Computed values

Q: What does PET-OMat-S (machine-learned potential) give for HfWMo2N4 (space group P2/m) (+1.5% shear strain between [010] and [100])?
A: The energy relative to the unstrained cell is 1.035 meV/atom and the shear stress is 2.104 GPa.

Q: What does PET-OMat-S (machine-learned potential) give for monoclinic Mo₃Mn₃IrPt (space group Pm, no. 6) (+4.5% (001) biaxial strain)?
A: The volume is 14.6 Å³ per atom.

Q: What does PBE give for hexagonal Ti₄ZnGeC₂ (space group P6̄m2, no. 187) ((101̄0) in-plane biaxial strain of +2%, no out-of-plane cell relaxation)?
A: The density of states within about 0.2 eV of the Fermi level is 0.500 states/eV per atom, the energy relative to the unstrained cell is 10.17 meV/atom and the mean in-plane stress, positive in tension is 6.004 GPa.

Task: estimate the PET-OMat-S (machine-learned potential) result for tetragonal SrVAs₂ (space group I4/mmm, no. 139).
Answer: energy of formation -0.68 eV per atom

Task: estimate the PBE result for GaAl3O6 (space group R32).
Answer: calculated band gap 4.50 eV
In the lab, GaAl3O6 (alloy, R-3c) shows a band gap of 7.88 eV (film, XPS energy-loss onset).

Task: estimate the PBEsol result for monoclinic TiSnS₄ (space group Pc, no. 7) (+2.4% (001) biaxial strain).
Answer: lattice constant a 6.081 Å, lattice constant b 6.457 Å, lattice constant c 6.079 Å, density 4.166 g/cm³, mean distance to the nearest neighbour 2.445 Å and shortest distance from Ti to its first shell of neighbours 2.370 Å

Task: estimate the PBEsol result for tetragonal CuAgCl₂ (space group P4̄m2, no. 115) (at a pressure of 4 GPa).
Answer: volume 19.7 Å³ per atom

Task: estimate the PBE result for SiO2 (space group I41/amd).
Answer: calculated band gap 5.86 eV
Experiment gives SiO2 (hexagonal, P3121) a band gap of 8.9 eV (direct).

Task: estimate the PBEsol result for CuAu-ordered Ga₀.₅Al₀.₅As (-2% (001) biaxial strain) (remark: without LO-TO splitting).
Answer: top optical phonon 379 cm⁻¹

Q: What does PBEsol give for trigonal GePbCSn (space group P3m1, no. 156)?
A: The volume is 22.1 Å³ per atom.

Task: estimate the LAK result for rhombohedral Mg₄GaSb (space group R3̄m, no. 166).
Answer: density of states within about 0.2 eV of the Fermi level 0.131 states/eV per atom

Q: What does PBE give for orthorhombic Li₇Pb₂ (space group Cmmm, no. 65) (uniaxial strain ∥ [100]: +0.75%)?
A: The volume is 18.8 Å³ per atom.
Measurements on unstrained Li7Pb2 (P-3m1) find a volume of 18.66 Å³/atom (diffraction).

Q: What does r²SCAN give for trigonal ordered Zn₀.₅Cd₀.₅Se (space group P3m1, no. 156) (+3.6% (0001) biaxial strain)?
A: The mean electron mass is 0.10 electron masses.

Q: What does PBE+D3(BJ) give for monoclinic ordered MoSe₀.₂₅Te₁.₇₅ (space group Pm, no. 6) (uniaxial strain ∥ [100]: +1%, transverse dimensions constant)?
A: The mean distance to the nearest neighbour is 2.679 Å, the shortest distance from Se to its first shell of neighbours is 2.518 Å and the longest distance from Se to its first shell of neighbours is 2.523 Å.

Q: What does PBE give for a two-dimensional crystal of ordered VCl₁.₅Br₁.₅ (remark: without LO-TO splitting)?
A: The top optical phonon is 325 cm⁻¹.

Q: What does r²SCAN give for rhombohedral PbZnTe₂ (space group R3̄m, no. 166) (at a pressure of 4 GPa)?
A: The lattice constant a is 4.190 Å, the lattice constant c is 21.21 Å, the density is 8.153 g/cm³, the mean distance to the nearest neighbour is 2.926 Å, the shortest distance from Zn to its first shell of neighbours is 2.847 Å and the longest distance from Zn to its first shell of neighbours is 2.847 Å.